Simulation summary

crystal & space group & case & theory & remark & result & experiment \\
\hline
ordered PbS$_{0.25}$Se$_{0.75}$ & R$\bar{3}$m, #166 & - & PET-MAD-S 1.6 (machine-learned potential) & - & bulk modulus K 49 GPa & - \\
ordered Hg$_{0.5}$Zn$_{0.5}$S$_{0.5}$Se$_{0.5}$ & R3m, #160 & +1.5% biaxial strain in the (0001) plane & DFT (LDA) & - & strain energy per atom 3.176 meV per atom; average in-plane stress (σ$_{xx}$ + σ$_{yy}$)/2 (tensile > 0) 1.451 GPa & - \\
AlAuS$_{2}$ & I$\bar{4}$2d, #122 & - & PET-OMAD-S (machine-learned potential) & - & formation enthalpy -0.59 eV/atom & - \\
Cu$_{3}$MoNi$_{3}$Ru & Amm2, #38 & - & DFT-r2SCAN & - & density of electronic states g(E) within roughly 0.4 eV on either side of the Fermi level 0.843 states/eV per atom; near-E$_{F}$ spin polarization -20.41 %; maximum atom-resolved spin moment 1.382 μ_B; ΔE relative to the Pmm2 configuration -38.69 meV per atom & - \\
Au$_{5}$GaP & P4/mmm, #123 & - & SCAN+rVV10 & - & formation enthalpy 0.08 eV/atom & - \\
Hf4CN & I41md & - & SevenNet-0 (machine-learned potential) & - & formation enthalpy -1.01 eV/atom & - \\
B1 thallium(I) chloride & - & +1% biaxial strain in the (110) plane & DD-r²SCANH & - & theoretical band gap 3.64 eV & unstrained TlCl (Pm-3m): band gap = 3.2 eV (single crystal, luminescence excitation spectra) \\
cadmium metastannate & R$\bar{3}$c, #167 & +1% biaxial strain in the (0001) plane & DFT-PBEsol & - & atomic volume 12.5 Å³ per atom & - \\
Ca5Au4Cd & P4/mmm & - & LDA (VWN) & - & theoretical band gap 0.00 eV & - \\
PtIrGeSi & Pm & +0.75% biaxial strain in the (010) plane & rev-vdW-DF2 & - & atomic volume 15.8 Å³ per atom & - \\
AtI$_{7}$Zn$_{4}$ & Cm, #8 & - & HSE12 & doubtful & hole effective mass m$_{h}$* harmonically averaged over directions 0.686 m_0 & - \\
Mg$_{2}$Ni$_{9}$Sc & R$\bar{3}$m, #166 & +2% biaxial strain in the (0001) plane, other dimensions held & GAM & - & net magnetic moment μ 0.25 μ_B/atom & - \\
Hf$_{2}$O$_{8}$SiTi & Cmm2, #35 & - & GLLB-SC & doubtful & conduction-band effective mass 2.07 m_0 & - \\
Li7Ga & P-1 & - & DFT-HSE06 & - & theoretical band gap 0.00 eV & - \\
AgLaO$_{8}$SSe & P3m1, #156 & +1.2% biaxial strain in the (0001) plane & DFT-HSE06 & - & theoretical band gap 4.83 eV & - \\
AgInS2 & Pmn21 & - & DFT-r2SCAN & - & atomic volume 24.9 Å³ per atom & AgInS2 (R-3m): volume = 19.76 Å³/atom (diffraction) \\
C$_{18}$H$_{14}$O$_{2}$Se$_{2}$ & P$\bar{1}$, #2 & - & rVV10 & - & G$_{VRH}$ 4.83 GPa; VRH Young's modulus 13.08 GPa; Poisson's ratio (Voigt–Reuss–Hill average) 0.354 & - \\
Cu2HfP2 & P-3m1 & -1.5% biaxial strain in the (0001) plane & PET-OMAD-S (machine-learned potential) & - & atomic volume 14.6 Å³ per atom & - \\
BiIn$_{3}$Pd$_{2}$ & Fmm2, #42 & - & DFT-PBEsol & - & density of electronic states g(E) within roughly 0.2 eV on either side of the Fermi level 0.377 states/eV per atom; G$_{VRH}$ 35.12 GPa; VRH Young's modulus 93.53 GPa; Poisson's ratio (Voigt–Reuss–Hill average) 0.332; longitudinal sound speed in the polycrystalline material 3.695 km/s; transverse wave speed c$_{T}$ in a polycrystalline solid 1.855 km/s & - \\
Bi$_{2}$Se$_{2}$Te & R3m, #160 & +3% biaxial strain in the (0001) plane & HSE06+D3 & - & atomic volume 31.5 Å³ per atom & unstrained Bi2Se2Te (R-3m): volume = 29.43 Å³/atom (diffraction) \\
ilmenite-type zinc metatitanate & - & - & rigid-ion Morse (force field) & - & atomic volume 10.4 Å³ per atom & - \\
YNi2Ga2 & Fddd & - & DFT-PBEsol & without LO-TO splitting & highest-frequency Γ mode without LO–TO splitting 305 1/cm & - \\
Cd$_{2}$S$_{5}$SeZn$_{4}$ & P3m1, #156 & - & DFT-HSE06 & - & theoretical minimum direct band gap 1.653 eV & - \\
Na2CuSbS4 & Amm2 & +3% biaxial strain in the (001) plane, other dimensions held & PBEsol+DMFT & - & largest screened d-shell local moment in the paramagnetic phase 0.059 μ_B; largest instantaneous d-shell magnetic moment 0.396 μ_B; mass enhancement factor 1.016 & - \\